According to HSE06, tetragonal barium silver copper arsenide (BaAgCuAs2) (space group I-4m2) has a theoretical band gap of 0.00 eV.
According to HSE06, tetragonal MgHf2Sn intermetallic (space group P4/mmm) (remark: doubtful: it includes the strain energy of another functional's geometry) has a formation energy of -0.18 eV per atom.
According to GFN1-xTB (tight binding), cubic ordered In0.75Al0.25N (space group P-43m) ((001) plane strained biaxially by +2%) has a volume of 16.3 Å³ per atom.
At the PBEsol level, orthorhombic HfZrCN (space group Pmm2) (remark: without LO-TO splitting) shows a highest zone-center phonon of 663 cm⁻¹.
At the r2SCAN level, InAlPAs (space group Pmm2) (-1.5% uniaxial strain along [001]) shows an energy relative to the unstrained cell of 1.129 meV/atom and a uniaxial stress, positive in tension of -0.977 GPa.
At the LDA level, cubic vanadium tin nitride (V3SnN) (space group Pm-3m) (remark: without LO-TO splitting) shows a highest zone-center phonon of 645 cm⁻¹.
At the optB88-vdW level, tetragonal NbZrAg intermetallic (space group I4mm) shows a volume of 19.5 Å³ per atom.
According to r2SCAN+D4, trigonal CsGaNH (space group P3m1) has a volume of 16.5 Å³ per atom.
According to r2SCAN, monoclinic BaSr5Se2Te4 (space group C2/m) has a formation energy of -2.14 eV per atom.
According to r2SCAN, monoclinic Mg3Zn3S2Te3Se (space group Cm) (ε_[010] = +1%, uniaxial) has a lowest optical phonon at the zone centre (negative if imaginary) of 41.35 cm⁻¹, a mean electronic relative permittivity of 5.603 and a long-wavelength refractive index (mean over directions) of 2.367.
In the lab, MgAuGa (P-62m) shows a volume of 17.62 Å³/atom (296 K, diffraction). According to PBEsol, cubic MgAuGa intermetallic (space group F-43m) has a volume of 19.8 Å³ per atom.
According to LDA, NbV2CN2 (space group Amm2) (on the lattice of NbMo2CN2) has a density of states within about 0.2 eV of the Fermi level of 0.645 states/eV per atom.
At the rev-vdW-DF2 level, Cd5ZnSeS3Te2 (space group Cm) shows a volume of 28.8 Å³ per atom.
At the PET-OMat-S (machine-learned potential) level, Rh3In (space group Pm-3m) (on the lattice of Pt3In) (remark: without LO-TO splitting) shows a highest zone-center phonon of 172 cm⁻¹.
At the PET-OMat-S (machine-learned potential) level, orthorhombic chromium tetraboride (space group Immm) shows a lowest optical phonon at the zone centre (negative if imaginary) of 426.3 cm⁻¹.
According to SCAN, Si2TiS3Se3 (space group P3m1) has a theoretical band gap of 0.00 eV.
At the LDA level, CdHgZn2Te4 (space group Cm) shows a hole mass (harmonic mean over directions) of 0.092 m_e, a highest zone-centre vibration of the computed cell of 190.5 cm⁻¹ and an energy of mixing from HgZnTe2 and CdZnTe2 in the Cm structure of 0.307 meV/atom.
According to PBEsol, tetragonal scandium titanium silicide (ScTi2Si2) (space group P4/mbm) has a formation energy of -0.76 eV per atom.
At the PET-MAD-S 1.6 (machine-learned potential) level, tetragonal strontium ruthenium copper silicide (Sr2RuCuSi2) (space group P-4m2) (remark: without LO-TO splitting) shows a highest zone-center phonon of 347 cm⁻¹.
According to B3PW91, rhombohedral Li2B2ZrO6 (space group R-3m) has a volume of 11.2 Å³ per atom.
At the PBEsol level, K4H2O2BrCl (space group Pm) shows a bulk modulus of 19 GPa.
According to PBEsol, tetragonal rubidium sodium cadmium selenide (RbNaCdSe2) (space group I-4m2) has a hole mass (harmonic mean over directions) of 0.405 m_e, a shear modulus (Hill average) of 9.58 GPa, a Young's modulus (Hill average) of 24.98 GPa, an elastic constant C11 of 49.14 GPa and an elastic constant C12 of 10.77 GPa.
According to LDA, trigonal In3PSb2 (space group P3m1) has an elastic Debye temperature of 220.7 K.
At the PET-OMat-S (machine-learned potential) level, Ca2V2O7 (space group P-1) (-1.5% uniaxial strain along [010]) shows a volume of 13.7 Å³ per atom.